Simulation summary

- Nb2Ti6Si7Ge (Pmmm), at 6 GPa: PET-MAD-S 1.6 (machine-learned potential) average volume per atom 14 Å³/atom
- In₂GaAlN₄ (P3m1, No. 156), ε_biax = +1% in the (0001) plane, all other strains zero: GW (G₀W₀@PBEsol) computed minimum vertical band gap 1.093 eV
- NbWS3Te (Pmm2): PBE+D3(BJ) average volume per atom 20 Å³/atom
- Hf₂ZrTiO₈ (I4̄2m, No. 121): DFT (r2SCAN) average volume per atom 11 Å³/atom
- InAl₃O₆ (R3̄, No. 148): DFT-PBEsol CBM effective mass 0.37 m_0
- HfCoPtSi₂ (Cmme, No. 67), in the HfCoNiSi₂ lattice: DFT-PBEsol computed band gap 0.0 eV
- Ta₃NbC₄ (R3̄m, No. 166): DFT-PBE density of states N(E) averaged over approximately E_F ± 0.2 eV 0.333 states/eV per atom
- Al2Se3 (Cc): DFT (r2SCAN) orientationally averaged effective hole mass (harmonic average) 1.084 m_0
- rock-salt cadmium(II) sulfide (Fm3̄m, No. 225): DFT (r2SCAN) bulk modulus 83 GPa; vs observed: CdS (P63mc): bulk modulus = 62 GPa
- InGaN2 (Cm): DFT-PBEsol length of lattice vector a 12.33 Å, unit-cell edge length b 3.347 Å, lattice parameter c 5.840 Å, calculated density 6.621 g/cm3, mean nearest-neighbour distance 1.999 Å, angle between the a and c axes of the conventional cell 117.8 deg
- Sn₂GeC (Cm, No. 8): DFT-PBE density of states N(E) averaged over approximately E_F ± 0.2 eV 0.434 states/eV per atom, average Fermi velocity 6.144 10⁵ m/s
- PdTiGe (P4/nmm, No. 129): SCAN average volume per atom 16 Å³/atom; vs observed: PdTiGe (P-62m): volume = 15.52 Å³/atom (293 K, diffraction)
- CsTlF₃ (Fm3̄m, No. 225): GLLB-SC CBM effective mass 0.77 m_0
- YAlSe₃ (R3̄c, No. 167): revTPSS (remark: doubtful: it includes the strain energy of another functional's geometry) energy difference ΔE with respect to the Imma phase 12.28 meV atom⁻¹
- Hf2ZrSe3Te3 (P3m1), +0.5% biaxial strain in the (0001) plane: r²SCAN+rVV10 density of states N(E) averaged over approximately E_F ± 0.2 eV 0.143 states/eV per atom
- Ga5AlN6 (Cm): GFN1-xTB (tight binding) average volume per atom 13 Å³/atom
- ZrSSe, 2D sheet: HSEsol (remark: doubtful) electron affinity (EA) 5.0 eV
- elemental silicon (Si) (C2/m, No. 12), under biaxial strain of +1.6% in the (001) plane: DFT-PBE E_strain 5.177 meV atom⁻¹, mean in-plane stress σ_∥ (positive = tensile) 2.398 GPa
- InAlN₂ (P3m1, No. 156): GW (G₀W₀@PBE) computed minimum vertical band gap 1.684 eV; vs observed: Al0.5In0.5N (alloy, wurtzite, P63mc): optical gap = 2.56 eV (film, sputtered on sapphire, degenerate n-type 10^20-10^21 cm-3, Burstein-Moss shifted)
- Rb₂TaNbO₆ (Pm, No. 6): BLYP (remark: doubtful: it includes the strain energy of another functional's geometry) formation energy -2.7 eV/atom
- Zr₂SSeTe₂ (P3m1, No. 156), +2% [11̄00] uniaxial strain, lateral dimensions fixed: PBE+D3(BJ) mean nearest-neighbour distance 2.727 Å, minimum first-shell distance around S 2.559 Å, d_max from S to its first coordination shell 2.566 Å
- HfNbNi₂ (P4/mmm, No. 123): DFT-PBEsol average volume per atom 15 Å³/atom
- Hf₃ZrO₈ (P4̄2m, No. 111): PET-MAD-S 1.6+D3(BJ) (machine-learned potential) average volume per atom 11 Å³/atom
- InGaAs₂ (P3m1, No. 156): DFT (LDA) average volume per atom 25 Å³/atom